Compound  Symmetry  System  experiment  Method  Average volume per atom [Å³/atom]
rhombohedral PbCaTi2O6  R3m, No. 160  -  -  revPBE  13
trigonal MgZn2O3  P3m1, No. 156  P3m1 configuration, 17% heteroatomic pairs  -  DFT-LDA  12
monoclinic Na2Li4V2O7  C2, No. 5  -  -  PBE+U  10
rhombohedral Zn2SeTe  R3m, No. 160  +2% uniaxial deformation along [0001]  -  Stillinger-Weber (force field)  26
monoclinic Al2Ga2NAs3  Pm, No. 6  -  -  PET-OMAD-S (machine-learned potential)  19
tetragonal Ni6SbSe2  I4mm, No. 107  -  -  r²SCAN  14
hexagonal MgAu3  P6_3/mmc, No. 194  -  MgAu3 (Cmcm): volume 16.92 Å³/atom (diffraction)  GGA-PBEsol  17
tetragonal CeRu2Si2  I4/mmm, No. 139  -  volume 17.15 Å³/atom (diffraction)  PET-OMat-S (machine-learned potential)  17
orthorhombic AsNbSe4  Cmmm, No. 65  -  -  GGA-PBE  25
NbMoCo6  P-6m2  -  -  MACE-MPA-0 (machine-learned potential)  12
orthorhombic Ta3NbC4  Cmmm, No. 65  -  -  GGA-PBE  11
trigonal Sc6TeSe5  P3m1, No. 156  -  -  PBE+D3(BJ)  23
orthorhombic InGaSeTe  Ima2, No. 46  under biaxial strain of -3.6% in the (001) plane  -  r²SCAN  28
monoclinic Cd3S2Se  Cm, No. 8  -  -  vdW-DF2  30
wurtzite InAs  -  -  InAs (F-43m): volume 27.79 Å³/atom (diffraction)  LAK  30
cubic CdZnGa4O8  F-43m, No. 216  +2.4% uniaxial deformation along [110]  -  GGA-PBEsol  11
tetragonal BaSrZr2O6  P4/mmm, No. 123  under biaxial strain of -1% in the (001) plane  -  PET-OMAD-S (machine-learned potential)  14
rutile HfO2  -  -  HfO2 (P21/c): volume 11.53 Å³/atom (diffraction)  GGA-PBE  13
PtAg2Cu3  P4mm  -  -  DFT-LDA  13
tetragonal Bi2MnFeO6  P4/mmm, No. 123  at a pressure of 4 GPa  -  SevenNet-0 (machine-learned potential)  12
orthorhombic Ga3PAs2  Imm2, No. 44  -  -  r²SCAN  22
rhombohedral NaNdS2  R-3m, No. 166  under biaxial strain of -0.5% in the (0001) plane  -  GGA-PBE  24
trigonal Ga3InN4  P3m1, No. 156  -  -  GGA-PBEsol  12
monoclinic ZrSnSi2O8  Pm, No. 6  -  -  MACE-MPA-0 (machine-learned potential)  10
Sr2HfZrO6  I4/m  -1.5% biaxial strain in the (001) plane  -  GGA-PBE  14
filled skutterudite LaOs4P12  Im-3, No. 204  -  -  GGA-PBEsol  15
rutile-type ZrO2  P4_2/mnm, No. 136  -  ZrO2 (P21/c): volume 11.72 Å³/atom (diffraction)  WC  13
CdMnSSe  R3m  -2% biaxial strain in the (0001) plane  -  GGA-PBEsol  19
γ-TiAl  -  under biaxial strain of +2.4% in the (100) plane  -  r²SCAN  17
Ge2HfTiO6  P4/mmm  -  -  GGA-PBEsol  12
tetragonal Li4NbO4  I4/m, No. 87  under biaxial strain of +1% in the (001) plane  -  PET-OMAD-S (machine-learned potential)  11
monoclinic GaAl5PSb4As  Pm, No. 6  -  -  PET-OMat-S (machine-learned potential)  27